With PBEsol+D3(BJ), we obtain for zincblende indium arsenide (-1.2% biaxial strain in the (111) plane) an atomic volume of 27.5 Å^3/atom. Experimentally, unstrained InAs (F-43m) has a volume of 27.79 Å³/atom (diffraction). With DFT (PBEsol), we obtain for Hf$_{4}$Zr$_{2}$CN$_{5}$ (No. 8) an atomic volume of 11.7 Å^3/atom. Calculations on K$_{3}$MgCo$_{2}$F$_{9}$ (No. 123) with PBE+U yield an atomic volume of 13.7 Å^3/atom. Calculations on Sr$_{3}$SiSe (No. 156) with MACE-MPA-0 (machine-learned potential) yield an atomic volume of 35.3 Å^3/atom. Calculations on TaMo$_{3}$ (No. 10) with MACE-MPA-0 (machine-learned potential) yield an atomic volume of 16.3 Å^3/atom. Calculations on titanium aluminide (No. 187) with EAM (force field) yield an atomic volume of 16.6 Å^3/atom. Calculations on Gd$_{2}$SeO (No. 166) with DFT (PBEsol) yield an atomic volume of 18.6 Å^3/atom. Calculations on HfTiVN$_{3}$ (No. 156) (at 8 GPa) with r2SCAN meta-GGA yield an atomic volume of 9.7 Å^3/atom. Calculations on HfZrTiSiO$_{8}$ (No. 3) with MACE-MPA-0+D3(BJ) (machine-learned potential) yield an atomic volume of 12.1 Å^3/atom. With PET-MAD-S 1.6 (machine-learned potential), we obtain for Mo$_{2}$ZrN$_{3}$ (No. 164) (+2% biaxial strain in the (0001) plane) an atomic volume of 10.9 Å^3/atom. With DFT (PBEsol), we obtain for ordered Sn$_{0.875}$Si$_{0.125}$ (No. 156) an atomic volume of 32.8 Å^3/atom. With DFT (PBE), we obtain for hexagonal cadmium telluride (No. 186) an atomic volume of 36.5 Å^3/atom. In the lab, CdTe (F-43m) shows a volume of 34.01 Å³/atom (diffraction). With DFT (PBEsol), we obtain for Ga$_{2}$AlBN$_{4}$ (No. 6) an atomic volume of 9.6 Å^3/atom. With revPBE, we obtain for CoGe (Pm-3m) an atomic volume of 12.8 Å^3/atom. With DFT (PBE), we obtain for ordered LiTa$_{0.5}$Nb$_{0.5}$O$_{3}$ (No. 83) (at 5 GPa) an atomic volume of 11.2 Å^3/atom. With DFT (PBE), we obtain for Zr3MnNi2Si6 (Immm) an atomic volume of 14.4 Å^3/atom. Calculations on ordered Zr$_{0.25}$Ti$_{0.75}$Si$_{0.5}$Ge$_{0.5}$ (No. 6) (at 4 GPa) with CHGNet 0.3.0 (machine-learned potential) yield an atomic volume of 15.7 Å^3/atom. Calculations on TiGeO$_{4}$ (No. 113) with r2SCAN meta-GGA yield an atomic volume of 9.9 Å^3/atom. Calculations on Tl$_{3}$Br$_{2}$I (No. 187) (+0.5% uniaxial strain along [0001]) with DFT (PBEsol) yield an atomic volume of 36.7 Å^3/atom. Calculations on BaPbRu$_{2}$O$_{6}$ (No. 123) with MACE-MPA-0 (machine-learned potential) yield an atomic volume of 13.1 Å^3/atom. Calculations on Zr$_{2}$Ti$_{4}$NbN$_{7}$ (No. 166) (at 6 GPa) with DFT (PBE) yield an atomic volume of 10.3 Å^3/atom. Calculations on Sc$_{2}$In$_{2}$As$_{3}$N (No. 139) with PBEsol+SOC yield an atomic volume of 19.4 Å^3/atom. With PET-OMAD-S (machine-learned potential), we obtain for Mg2CdIn2SiO8 (Cm) (-0.8% biaxial strain in the (001) plane) an atomic volume of 11.9 Å^3/atom. Calculations on ordered NbMoSe$_{2.5}$Te$_{1.5}$ (No. 6) with PBE+D3(BJ) yield an atomic volume of 22.0 Å^3/atom.